Computed values

HSE06@PBE gives HfSnGeSi3N8 (Pm) a calculated energy gap of 3.2 eV.

r2SCAN+D4 gives Bi5Sb3 (R3m) (uniaxially strained by -0.8% along [11-20]) a volume per atom of 34 Å³/atom.

rSCAN predicts that a free-standing 2D crystal of HfSeTe has an ionization potential of 5.0 eV.

DFT (PBE) predicts that TiRuPtAl (P4mm) has a volume per atom of 15 Å³/atom.

DFT (PBE) gives double perovskite Ba2AgO6I (remark: doubtful) a G_VRH of 29.31 GPa, a Young's modulus E in the Hill approximation of 79.18 GPa, an elastic stiffness constant C11 of 116.2 GPa, an elastic stiffness constant C12 of 74.31 GPa, an elastic stiffness constant C44 of 36.73 GPa and a Poisson's ratio (Voigt–Reuss–Hill average) of 0.350.

DFT (PBE) predicts that GaSe (P63/mmc) has a volume per atom of 22 Å³/atom. In the lab, GaSe (P-6m2) shows a volume of 24.14 Å³/atom (diffraction).

TPSS predicts that ordered Cd0.25Zn0.75S (P3m1) (under biaxial strain of +2% in the (0001) plane) has an electron effective mass of 0.17 mₑ.

HSE06@PBE gives ordered Ga0.75Al0.25N (P3m1) a calculated energy gap of 3.6 eV. Experimentally, Ga0.75Al0.25N (alloy, amorphous) has an optical gap of 4.1 eV (film, from transmission cutoff near 300 nm, UV-visible transmission).

DFT (PBE) predicts that KTaSe3 (Pm-3m) has a volume per atom of 27 Å³/atom.

PBE+D3(BJ) predicts that CuP2SbSe6 (C2) has a volume per atom of 24 Å³/atom.

DFT (PBEsol) predicts that CaHfLi2Sn4 (P4/mmm) (lattice fixed to that of CaHfAg2Sn4) (remark: doubtful) has a DOS within ~0.2 eV of EF of 0.391 states/eV per atom.

r2SCAN+D4 gives CsS2O6 (R-3m) an electron effective mass of 0.27 mₑ.

DFT (PBE) predicts that ordered Li4Sr0.5Ca0.5B2O6 (P2/m) has an a-axis length of 8.386 Å, a lattice parameter b of 3.551 Å, a lattice parameter c of 9.253 Å, a crystallographic density Dx of 2.522 g/cm^3, an average nearest-neighbor distance of 1.653 Å and a conventional-cell β of 91.28 degrees.

rVV10 gives Cu2CdSiO4 (P-3m1) a DOS within ~0.2 eV of EF of 0.399 states/eV per atom, a spin polarization near the Fermi level of -28.12 % and a maximum spin magnetic moment on a single atom of 0.123 μB.

DFT (PBE) predicts that BaSrZr2O6 (Pmm2) (remark: doubtful) has a harmonic average of the effective mass of holes over crystal directions of 1.325 mₑ.

DFT (PBE) predicts that rutile TiO2 (P4_2/mnm) has a ΔEf of -3.0 eV per atom. As measured, it has a formation enthalpy of -943.9 kJ/mol (298 K, CODATA review of thermochemical data).

LAK predicts that HfVO4 (I-4m2) has a DOS within ~0.2 eV of EF of 0.586 states/eV per atom, a spin polarization near the Fermi level of 100 % and a maximum spin magnetic moment on a single atom of 1.088 μB.

GW (G₀W₀@PBE) predicts that Mg2ZnO3 (P-3m1) (under biaxial strain of +0.75% in the (0001) plane) has a calculated energy gap of 5.0 eV.

DFT-LDA predicts that ScN (P6_3mc) (lattice fixed to that of GaN) has a calculated min. direct gap of 2.901 eV. Experiment gives unstrained ScN (rock-salt, Fm-3m) a smallest direct gap of 2.1 eV.

LAK gives Rh5B4 (P63/mmc) (at 2 GPa) a calculated energy gap of 0.0 eV.

DFT-LDA predicts that CoNiAl2 (P4/mmm) (under an applied pressure of 16 GPa) has a minimum optical phonon frequency ω_min at the Γ point (imaginary modes negative) of 217.0 cm^-1.

r2SCAN meta-GGA predicts that NbMoNi6 (P-6m2) has a DOS within ~0.2 eV of EF of 0.670 states/eV per atom.

DFT (PBEsol) predicts that Al2Si2O7 (C2/c) has a calculated energy gap of 5.1 eV.

DFT (PBEsol) gives Co2Pd2GeSi3 (Pm) a crystallographic density Dx of 7.663 g/cm^3, an average nearest-neighbor distance of 2.311 Å, an a-axis length of 5.363 Å, a lattice parameter b of 3.249 Å, a lattice parameter c of 6.064 Å and a conventional-cell β of 90.38 degrees.

DFT (PBEsol) predicts that NbTi3O8 (Immm) (under biaxial strain of -1.5% in the (001) plane) has a volume per atom of 10 Å³/atom.

HSE06@PBE predicts that ordered W0.5Mo0.5S1.5Se0.5 (P3m1) (under biaxial strain of -1.5% in the (0001) plane) has a calculated min. direct gap of 2.049 eV.

PET-OMat-S (machine-learned potential) gives NiSnV2O8 (C2/m) a G_VRH of 47.21 GPa, a Young's modulus E in the Hill approximation of 117.6 GPa, a Poisson's ratio (Voigt–Reuss–Hill average) of 0.246, a longitudinal sound velocity vl (polycrystalline) of 5.706 km/s, a polycrystalline transverse sound velocity of 3.312 km/s and a Debye temperature (elastic) of 464.2 K.

PW91 gives RhCo (R-3m) (under biaxial strain of +1.2% in the (11-20) plane) a net magnetization of 1.1 μB per atom.

MACE-MPA-0 (machine-learned potential) predicts that Ni2InBi (Immm) has a minimum optical phonon frequency ω_min at the Γ point (imaginary modes negative) of -56.59 cm^-1.

rigid-ion Morse (force field) gives ordered Sn0.25Si0.75O2 (P3) a volume per atom of 18 Å³/atom.

PET-MAD-S 1.6 (machine-learned potential) predicts that CdZn5STe5 (P3m1) has a G_VRH of 21.83 GPa, a Young's modulus E in the Hill approximation of 56.83 GPa, an elastic stiffness constant C11 of 76.82 GPa, an elastic stiffness constant C12 of 33.90 GPa, an elastic stiffness constant C13 of 27.95 GPa and an elastic stiffness constant C33 of 97.09 GPa.

DFT (PBEsol) predicts that PtPdNi2Ge4 (Pm) (uniaxially strained by -1.5% along [010]) has a maximum first-shell Pt–neighbour separation r_max of 2.932 Å and an average Poisson strain of 0.592 %.